Simulation summary

1. LiNbO3-type manganese titanate: rigid-ion Morse (force field) cell volume per atom 10.8 Å³ per atom [lab value: MnTiO3 (R-3): volume = 10.89 Å³/atom (diffraction)]
2. GaAlNP (Cm, No. 8), -0.8% biaxial strain parallel to (001): MACE-MPA-0 (machine-learned potential) cell volume per atom 15.2 Å³ per atom
3. ordered Ta0.25Nb0.75As0.5P0.5 (Pmm2, No. 25): SevenNet-l3i5 (machine-learned potential) cell volume per atom 17.0 Å³ per atom
4. IrPt2TiSi4 (Pm, No. 6): DFT (PBE) cell volume per atom 15.3 Å³ per atom
5. ordered Sc0.5In0.5N (R-3m, No. 166), +1.2% biaxial strain parallel to (0001): DFT (PBE) cell volume per atom 12.6 Å³ per atom
6. 10H-zinc sulfide (P63mc, No. 186), at 4.5 GPa: r2SCAN+D3(BJ)-ATM cell volume per atom 18.4 Å³ per atom [lab value: ZnS (10-layer polytype, P63mc) at ambient pressure: volume = 19.76 Å³/atom (diffraction)]
7. TiMoTe4 (P-6m2, No. 187), +3% biaxial strain parallel to (0001): rev-vdW-DF2 cell volume per atom 27.4 Å³ per atom
8. Ti2WN3 (I4/mmm, No. 139): PET-OMAD-S (machine-learned potential) cell volume per atom 9.5 Å³ per atom
9. ZrNb5N6 (R32, No. 155), at 3 GPa: r2SCAN meta-GGA cell volume per atom 11.0 Å³ per atom
10. NbSi3C2Ge2 (P3m1, No. 156): DFT (PBE) cell volume per atom 14.5 Å³ per atom
11. luzonite-type Al0.25Ga0.75As: PET-OMAD-S (machine-learned potential) cell volume per atom 22.8 Å³ per atom
12. Ca3VN3 (Cmcm, No. 63): WC cell volume per atom 15.5 Å³ per atom [lab value: volume = 16.04 Å³/atom (diffraction)]
13. BaCa2F6 (P-3m1, No. 164), +1.6% biaxial strain parallel to (0001): DFT (PBEsol) cell volume per atom 15.7 Å³ per atom
14. HgInSnO4 (Pmc21, No. 26): SCAN cell volume per atom 13.8 Å³ per atom
15. lanthanum aluminate (P3m1, No. 156): r2SCAN meta-GGA cell volume per atom 12.6 Å³ per atom [lab value: LaAlO3 (Pm-3m): volume = 11.11 Å³/atom (diffraction)]
16. Sn (Pm-3m): PBE+D3 cell volume per atom 29.5 Å³ per atom [lab value: Sn (I41/amd): volume = 27.05 Å³/atom (diffraction)]
17. PtNi3GeSi3 (Pm): MACE-MPA-0 (machine-learned potential) cell volume per atom 13.3 Å³ per atom
18. NiFe (Pm-3m, No. 221): EAM (force field) cell volume per atom 10.8 Å³ per atom [lab value: NiFe (P4/mmm): volume = 11.49 Å³/atom (diffraction)]
19. Nb3W2Si3 (P63/mcm, No. 193): DFT (PBE) cell volume per atom 15.7 Å³ per atom
20. In2O3 (Pbca): DFT (PBE) cell volume per atom 13.0 Å³ per atom [lab value: In2O3 (R-3c): volume = 12.61 Å³/atom (diffraction)]
21. vanadyl arsenate (Pmn21, No. 31): PBE+D3(BJ) cell volume per atom 13.1 Å³ per atom [lab value: VAsO5 (P21/c): volume = 11.92 Å³/atom (298 K, diffraction)]
22. TiNiSi4 (R-3m, No. 166): DFT (PBEsol) cell volume per atom 14.4 Å³ per atom
23. Sr5Bi3 (P63/mcm, No. 193): PET-OMat-S (machine-learned potential) cell volume per atom 39.4 Å³ per atom
24. ordered PbZr0.5Ti0.5O3 (P4mm, No. 99): DFT (PBEsol) cell volume per atom 13.4 Å³ per atom
25. In2AlN3 (Imm2, No. 44): PET-MAD-S 1.6 (machine-learned potential) cell volume per atom 13.7 Å³ per atom
26. ordered W0.5Mo0.5O3 (P4/mmm, No. 123), at 8 GPa: DFT (PBEsol) cell volume per atom 13.3 Å³ per atom
27. ordered Hf0.5Ti0.5O2 (I-4m2, No. 119): DFT (PBEsol) cell volume per atom 12.6 Å³ per atom
28. TaCu (Pm-3m, No. 221), CsCl-type before relaxation: r2SCAN meta-GGA cell volume per atom 14.9 Å³ per atom
29. Cs2CoSe2 (Ibam, No. 72), +0.8% biaxial strain parallel to (100): PET-OMat-S (machine-learned potential) (remark: not the ground state) cell volume per atom 36.2 Å³ per atom
30. Zn2SSe (R3m), -1.2% uniaxial strain along [0001]: Stillinger-Weber (force field) cell volume per atom 21.3 Å³ per atom
31. SnCO4 (I-4, No. 82), +2.4% biaxial strain parallel to (001): DFT (PBE) cell volume per atom 13.3 Å³ per atom
32. CdCu5 (P6/mmm, No. 191): DFT (PBE) cell volume per atom 14.4 Å³ per atom